## FrNa2LiCu2P2 (C2/m), at p = 4 GPa
PBEsol results
lattice parameter a: 9.144 Å
b lattice parameter: 5.325 Å
c-axis length: 7.083 Å
theoretical density: 4.835 g/cm^3
average distance from each atom to its closest neighbor: 2.574 Å
minimum first-shell coordination distance d_min of P: 2.198 Å

## PdAl2 (Fm-3m)
r2SCAN results
lattice parameter a: 5.902 Å
theoretical density: 5.181 g/cm^3
average distance from each atom to its closest neighbor: 2.556 Å
minimum first-shell coordination distance d_min of Pd: 2.556 Å
longest center-to-vertex distance in the Pd coordination polyhedron: 2.556 Å

## Li2US3 (C2/m)
PBEsol results
lattice parameter a: 6.574 Å
b lattice parameter: 11.37 Å
c-axis length: 6.417 Å
theoretical density: 5.130 g/cm^3
average distance from each atom to its closest neighbor: 2.645 Å
cell angle beta (conventional cell): 110.0 deg

## NbWGe2Si2 (C2/m), -1.6% isotropic strain within the (001) plane
r2SCAN results
lattice parameter a: 8.626 Å
b lattice parameter: 3.246 Å
c-axis length: 6.668 Å
theoretical density: 9.141 g/cm^3
average distance from each atom to its closest neighbor: 2.643 Å
minimum first-shell coordination distance d_min of Nb: 2.690 Å

## CrV2MoN4 (P-3m1)
r2SCAN results
lattice parameter a: 2.755 Å
c-axis length: 10.69 Å
theoretical density: 7.226 g/cm^3
average distance from each atom to its closest neighbor: 2.062 Å
minimum first-shell coordination distance d_min of V: 2.048 Å
longest center-to-vertex distance in the V coordination polyhedron: 2.049 Å

## rutile RuO2, +0.5% isotropic strain within the (110) plane
r2SCAN results
lattice parameter a: 4.489 Å
c-axis length: 3.128 Å
theoretical density: 7.011 g/cm^3
average distance from each atom to its closest neighbor: 1.940 Å
minimum first-shell coordination distance d_min of Ru: 1.934 Å
longest center-to-vertex distance in the Ru coordination polyhedron: 1.996 Å
observed: unstrained RuO2 (P42/mnm): a = 4.492, c = 3.107 Å (diffraction); unstrained RuO2 (tetragonal, P42/mnm): density 6970 kg/m³ (298 K)

## MgZnGeSiAs4 (I-4)
HSE06 results
lattice parameter a: 5.771 Å
c-axis length: 11.09 Å
theoretical density: 4.408 g/cm^3
average distance from each atom to its closest neighbor: 2.418 Å
minimum first-shell coordination distance d_min of Si: 2.366 Å
longest center-to-vertex distance in the Si coordination polyhedron: 2.366 Å

## WAlO4 (P2_1/c)
r2SCAN results
lattice parameter a: 5.390 Å
b lattice parameter: 4.528 Å
c-axis length: 5.485 Å
theoretical density: 7.497 g/cm^3
average distance from each atom to its closest neighbor: 1.911 Å
observed: WAlO4 (C2/m): density 7.69 g/cm³ (single crystal)

## Au (Fm-3m)
r2SCAN results
lattice parameter a: 4.127 Å
theoretical density: 18.61 g/cm^3
average distance from each atom to its closest neighbor: 2.918 Å
minimum first-shell coordination distance d_min of Au: 2.918 Å
longest center-to-vertex distance in the Au coordination polyhedron: 2.918 Å
observed: a = 4.078 Å (fcc), density 19.32 g/cm³ (fcc, 273 K)

## NpCuSbO (P4/nmm)
PBEsol results
lattice parameter a: 3.932 Å
c-axis length: 8.821 Å
theoretical density: 10.68 g/cm^3
average distance from each atom to its closest neighbor: 2.435 Å
minimum first-shell coordination distance d_min of Cu: 2.580 Å
longest center-to-vertex distance in the Cu coordination polyhedron: 2.780 Å

## PbHfSe3 (Amm2)
r2SCAN results
lattice parameter a: 5.208 Å
b lattice parameter: 7.317 Å
c-axis length: 7.595 Å
theoretical density: 7.145 g/cm^3
average distance from each atom to its closest neighbor: 2.624 Å

## Ti2Fe3Al (P4/mmm), +2% axial strain in the [001] direction
r2SCAN results
lattice parameter a: 2.902 Å
c-axis length: 8.846 Å
theoretical density: 6.471 g/cm^3
average distance from each atom to its closest neighbor: 2.514 Å
minimum first-shell coordination distance d_min of Al: 2.526 Å
longest center-to-vertex distance in the Al coordination polyhedron: 2.902 Å

## GaCoF6 (R-3)
r2SCAN results
lattice parameter a: 4.923 Å
c-axis length: 13.22 Å
theoretical density: 4.355 g/cm^3
average distance from each atom to its closest neighbor: 1.899 Å
minimum first-shell coordination distance d_min of Ga: 1.897 Å
longest center-to-vertex distance in the Ga coordination polyhedron: 1.897 Å

## In4Ga3AlAs8 (P-4m2), +1.5% axial strain in the [110] direction
HSE06 results
lattice parameter a: 4.179 Å
c-axis length: 23.53 Å
theoretical density: 5.234 g/cm^3
average distance from each atom to its closest neighbor: 2.524 Å
minimum first-shell coordination distance d_min of In: 2.622 Å
longest center-to-vertex distance in the In coordination polyhedron: 2.625 Å

## ordered Si1.5Ge0.5C (C222), at p = 3 GPa
r2SCAN results
lattice parameter a: 4.703 Å
b lattice parameter: 14.07 Å
c-axis length: 4.743 Å
theoretical density: 3.829 g/cm^3
average distance from each atom to its closest neighbor: 1.992 Å
minimum first-shell coordination distance d_min of Ge: 2.237 Å

## MgLa3Ce3Sn (P-4m2)
PBEsol results
lattice parameter a: 4.865 Å
c-axis length: 9.587 Å
theoretical density: 7.172 g/cm^3
average distance from each atom to its closest neighbor: 3.401 Å
minimum first-shell coordination distance d_min of Ce: 3.386 Å
longest center-to-vertex distance in the Ce coordination polyhedron: 3.444 Å

## Rh3Pd2 (R-3m)
r2SCAN results
lattice parameter a: 2.721 Å
c-axis length: 33.31 Å
theoretical density: 12.17 g/cm^3
average distance from each atom to its closest neighbor: 2.682 Å

## NbMoSi (Pnma)
r2SCAN results
lattice parameter a: 6.802 Å
b lattice parameter: 3.386 Å
c-axis length: 8.067 Å
theoretical density: 7.756 g/cm^3
average distance from each atom to its closest neighbor: 2.524 Å
minimum first-shell coordination distance d_min of Mo: 2.474 Å

## Y2SeO6 (I-42m), -1% isotropic strain within the (110) plane
r2SCAN results
lattice parameter a: 4.028 Å
c-axis length: 14.79 Å
theoretical density: 4.883 g/cm^3
average distance from each atom to its closest neighbor: 1.913 Å
minimum first-shell coordination distance d_min of Y: 2.257 Å
longest center-to-vertex distance in the Y coordination polyhedron: 2.289 Å

## Cd4SeTeS2 (Amm2), -0.8% isotropic strain within the (100) plane
r2SCAN results
lattice parameter a: 4.366 Å
b lattice parameter: 8.592 Å
c-axis length: 12.10 Å
theoretical density: 5.272 g/cm^3
average distance from each atom to its closest neighbor: 2.600 Å
minimum first-shell coordination distance d_min of Se: 2.654 Å

## VMnAl2 (P4/mmm), +1.5% isotropic strain within the (001) plane
PBEsol results
lattice parameter a: 2.731 Å
c-axis length: 7.183 Å
theoretical density: 4.953 g/cm^3
average distance from each atom to its closest neighbor: 2.601 Å
minimum first-shell coordination distance d_min of Mn: 2.563 Å
longest center-to-vertex distance in the Mn coordination polyhedron: 2.731 Å

## pyrite-type SnO2 (Pa-3)
HSE06 results
lattice parameter a: 5.092 Å
theoretical density: 7.581 g/cm^3
average distance from each atom to its closest neighbor: 2.080 Å
minimum first-shell coordination distance d_min of O: 2.080 Å
longest center-to-vertex distance in the O coordination polyhedron: 2.080 Å
observed: SnO2 (P42/mnm): density 7 g/cm³ (288 to 298 K)

## CaCoNi2Ga4 (R-3m), +0.75% isotropic strain within the (10-10) plane
r2SCAN results
lattice parameter a: 3.993 Å
c-axis length: 27.19 Å
theoretical density: 6.531 g/cm^3
average distance from each atom to its closest neighbor: 2.518 Å
minimum first-shell coordination distance d_min of Co: 2.471 Å
longest center-to-vertex distance in the Co coordination polyhedron: 2.487 Å

## CsHBr2 (I4/mcm)
HSE06 results
lattice parameter a: 7.820 Å
c-axis length: 9.429 Å
theoretical density: 3.383 g/cm^3
average distance from each atom to its closest neighbor: 2.221 Å
minimum first-shell coordination distance d_min of Cs: 3.787 Å
longest center-to-vertex distance in the Cs coordination polyhedron: 3.787 Å